Simulation summary

- Hg3Ga3Te2SeI3 [P31m]: r²SCAN+rVV10 calculated minimum direct band gap 1.129 eV
- CdMg2O3 [P-3m1]: PBEsol on HSE06 bands + spin-orbit coupling μn (directional avg., T = 300 K) 228.1 cm2/V·s, electron mobility (⊥ c, 300 K) 210.6 cm2/V·s, 300 K electron mobility along the crystallographic c-axis 262.9 cm2/V·s
- RbLiS [P4/nmm]: PET-OMAD-S (machine-learned potential) V/N 23 Å³/atom; vs measured: volume 23.67 Å³/atom (diffraction)
- Si6GeC5 [P31m]: PET-OMat-S (machine-learned potential) V/N 12 Å³/atom
- La2Ga3Ge [Pmm2]: r²SCAN V/N 24 Å³/atom
- SrCrGe [P4/nmm]: SevenNet-0 (machine-learned potential) (remark: not the ground state; without LO-TO splitting) highest Γ-point phonon frequency 222 cm^-1
- BaPdO3 [P6322]: SG4 hole conductivity effective mass (directional harmonic mean) 2.088 m_0, Hill shear modulus 34.03 GPa, VRH-averaged elastic modulus E 90.63 GPa, elastic stiffness c11 113.5 GPa, elastic stiffness c12 68.95 GPa
- SnGe3O8 [C2/m]: GGA-PBEsol calculated Eg 1.2 eV
- CaPdRuSi2 [I-4m2]: GGA-PBEsol V/N 17 Å³/atom
- dehydroxylated pyrophyllite (Al2Si4O11) [P-1], +2.25% biaxial strain in the (001) plane: DD-PBE0 calculated minimum direct band gap 8.522 eV
- RbScO2 [P63/mmc], +2% [1-100] uniaxial strain: GGA-PBEsol lowest zone-center optical phonon frequency (negative if imaginary) 69.36 cm^-1, ⟨ε∞⟩ 4.123, long-wavelength index of refraction (isotropic average) 2.031
- NbNi4Ga [P-1]: r²SCAN ρ_calc 9.035 g/cm^3, average nearest-neighbor distance ⟨dNN⟩ 2.531 Å, mean interatomic distance between niobium and its 12 nearest neighbouring atoms 2.589 Å